Computed values

1. niobium: MACE-MPA-0 (machine-learned potential) cell volume per atom 18.2 Å^3/atom [measured: volume 18.56 Å³/atom (diffraction)]
2. InSbSe3 (R3m), same cell size and shape as BiSbSe3: DFT (LDA) (remark: without LO-TO splitting) highest optical phonon frequency at Γ 197 cm-1
3. magnesium mercury fluoride (MgHgF3) (Pm-3m): DFT (PBE) cell volume per atom 13.7 Å^3/atom
4. Hf2Au intermetallic (I4/mmm), ε_biax = +4.5% in the (001) plane, all other strains zero: DFT (PBE) density of states within about 0.2 eV of the Fermi energy 0.468 states/eV per atom, mean Fermi velocity ⟨v_F⟩ 3.948 10⁵ m/s, average in-plane stress (tensile positive) 10.77 GPa